First-principles data

| crystal | space group | case | experimental value | theory | remark | result |
|---|---|---|---|---|---|---|
| hexagonal barium polonide | P6₃/mmc | temperature: 900, bands: hse06, carriers: electrons, doping: 19 | - | perturbation theory (r²SCAN) | - | clamped-ion permittivity ε∞ used for AMSET transport calculations 6.1 |
| rhombohedral Y₂Pt₃Cu | R3̄m | - | - | DFT-r2SCAN | - | average volume per atom 18 Å^3/atom |
| rhombohedral NaSn₂As₂ | R3̄m | - | - | r²SCAN, from the Fermi surface | - | mean intraband plasma frequency at the r2SCAN level 2.69 eV |
| Zr2S3Cl | R-3m | - | - | DFT-r2SCAN | - | crystal density 3.72 g/cm3; energy above the lowest-energy combination of other phases 94 meV atom⁻¹; E_coh per atom 5.39 eV per atom; total density of states (TDOS) at EF 0.53 per eV per atom |
| CdSb2I2 | R-3m | - | - | r²SCAN+D4 | - | energy above the lowest-energy combination of other phases 39 meV atom⁻¹ |
| monoclinic PtPo₇O₁₆ | C2/c | - | - | DFT-r2SCAN | - | crystal density 9.39 g/cm3; energy above the lowest-energy combination of other phases 22 meV atom⁻¹; E_coh per atom 3.77 eV per atom |
| monoclinic LuTiTaO₆ | P2₁/c | - | - | DFT-HSE06 | - | calculated energy band gap 5.3 eV |
| monoclinic TlCu₃Se₂ | C2/m | - | - | r²SCAN+rVV10 | - | crystal density 7.99 g/cm3; energy above the lowest-energy combination of other phases 24 meV atom⁻¹; E_coh per atom 3.59 eV per atom |
| cubic ErMn₂H₆ | F4̄3m | element: Mn | - | harmonic phonons (r²SCAN, with PBEsol+U's Born charges) | - | minimum optical phonon frequency at q = 0 (r2SCAN, imaginary given as negative) 124 cm⁻¹; max. phonon frequency at q = 0 (r2SCAN, without NAC) 1787 cm⁻¹; minimum r2SCAN phonon frequency at cell-doubling zone-boundary points (negative if imaginary) 75 cm⁻¹; wavenumber of the largest imaginary mode at the r²SCAN level (written as negative, 0 if absent) 0 cm⁻¹; max. phonon freq. (r2SCAN) 1815 cm⁻¹; centre of gravity of the r²SCAN vibrational density of states 767 cm⁻¹ |
| rhombohedral BiGaTe₂ | R3̄m | - | - | HSE06+D3 | - | average volume per atom 29 Å^3/atom |
| hexagonal potassium hydride | P6₃/mmc | - | KH (B1, Fm-3m): density = 1.43 g/cm³; KH (Fm-3m): cohesive energy = 1.89 eV per atom | DFT-r2SCAN | - | crystal density 1.48 g/cm3; energy above the lowest-energy combination of other phases 33 meV atom⁻¹; E_coh per atom 1.85 eV per atom |
| wurtzite magnesium telluride | P6₃mc | (213̄0)-oriented surface | - | r²SCAN+rVV10 | - | surface energy γ 0.4 J m-2 |
| triclinic BP₇O₁₀N₆ | P1 | - | - | DFT-r2SCAN | - | average volume per atom 12 Å^3/atom |
| tetragonal B₂CS | I4̄2d | - | - | AMSET without the carriers' screening of phonons (r²SCAN's bands fitted to HSE06's, with spin-orbit coupling) | - | relative contribution of polar optical phonons to hole scattering in the pure crystal at 600 K 60 %; thermoelectric power factor (PF) anisotropy ratio, best/worst axis, with hole doping optimized for the best axis (AMSET, T = 600 K) 1.1; (S²σ)_max for hole doping along the highest-PF axis (AMSET, T = 600 K) 28.9 μW/(cm K²); AMSET electrical conductivity at 600 K for a hole concentration of 10¹⁹ cm⁻³ 127 S/cm; hole mobility at p = 10¹⁹ cm⁻³ and 600 K (AMSET) 79 cm2/V·s |
| HfTaO3N | P21 | - | - | DFT-HSE06 | without LO-TO splitting | highest optical phonon frequency at Γ 825 cm⁻¹ |
| tetragonal ZrTa₂Nb₅ | I4/mmm | - | - | DFT-PBEsol | - | crystal density 10.59 g/cm3; energy above the lowest-energy combination of other phases 51 meV atom⁻¹; total density of states (TDOS) at EF 1.53 per eV per atom |
| cubic rubidium germanide | P4̄3n | - | - | r²SCAN+rVV10 | - | formation energy from the elements -0.3 eV per atom |
| cubic Fe₅Al₃ | Im3̄m | (310)-oriented surface | - | DFT-r2SCAN | - | surface energy γ 2.1 J m-2 |
| orthorhombic NaAl(CN₂)₂ | Pnma | - | - | r²SCAN+rVV10 | - | crystal density 2.18 g/cm3; energy above the lowest-energy combination of other phases 68 meV atom⁻¹; E_coh per atom 5.52 eV per atom |
| orthorhombic Pb₃Sn₂ | Cmcm | - | - | DFT-PBEsol | - | bulk modulus B 43 GPa |
| cubic TiAuTl | F4̄3m | temperature: 600, bands: hse06, carriers: electrons, doping: 19 | - | strained cells' stresses (r²SCAN) | - | P-wave modulus M as provided to AMSET 157 GPa |
| triclinic LaTi₇O₁₂ | P1 | - | - | r²SCAN+U | - | modulus of rigidity (G) 73 GPa; Young's modulus 194 GPa |
| hexagonal InTaS₂ | P6₃/mmc | - | - | DFT-r2SCAN | - | current spin polarization P (majority minus minority) 0.00 %; lowest plasma frequency ωp along any direction 2.44 eV; intraband plasma frequency maximised over crystal directions 3.21 eV; resistivity–mean free path product 25.5 10⁻¹⁶ Ω m²; minimum ρλ over the transport axes 21.7 10⁻¹⁶ Ω m²; highest ρλ among the transport axes 39.3 10⁻¹⁶ Ω m² |
| cubic SrLaAlTiO₆ | F4̄3m | (110)-oriented surface | - | DFT-r2SCAN | - | surface energy γ 1.5 J m-2 |
| tetragonal Nb₅S₄ | I4/m | - | - | phonons alone in r²SCAN, at 300 K | - | conduction-electron mean free path at 300 K calculated with r2SCAN plus any correction for spin-orbit interaction 2.6 nm; ρph(300 K) from r2SCAN with any SOC correction 101.77 μΩ·cm |
| orthorhombic ZnMnSnN₃ | C222 | - | - | DFT-r2SCAN | - | crystal density 6.15 g/cm3; energy above the lowest-energy combination of other phases 127 meV atom⁻¹; E_coh per atom 3.83 eV per atom |
| trigonal ordered ZnZr₀.₂₅Ti₀.₇₅N₂ | P3m1 | - | - | r²SCANh | - | calculated band gap including spin-orbit coupling 2.18 eV; crystal density 5.76 g/cm3; energy above the lowest-energy combination of other phases 49 meV atom⁻¹ |
| cubic iron monoaluminide | P2₁3 | - | FeAl (Pm-3m): ordered moment = 0 μB (for Fe) | revTPSS | - | largest site-resolved magnetic moment 1.97 Bohr magnetons; net magnetization 0.86 T; Fermi-level spin polarization magnitude 38 %; min(E_non-FM) − EFM 37 meV per magnetic atom |
| rhombohedral barium hexafluoroplumbate | R3̄ | - | - | DFT-r2SCAN | - | bulk modulus B 42 GPa |
| monoclinic Rb₅AlO₄ | P2₁/c | temperature: 100 | - | DFT-r2SCAN | - | κph ∥ c (100 K, BTE, r2SCAN) 1.11 W m-1 K-1 |
| hexagonal YTa₃O₆ | P6̄2m | start: r²SCAN, carriers: both | - | G0W0@r²SCAN, with spin-orbit coupling where it matters, at 300 K | - | electron DOS effective mass (G0W0) 2.77 m0; p-type DOS effective mass md* at the G₀W₀ level 0.75 m0 |
| xenotime YPO4 | I41/amd | (100) surface | - | DFT-r2SCAN | - | ionization energy 7.5 eV |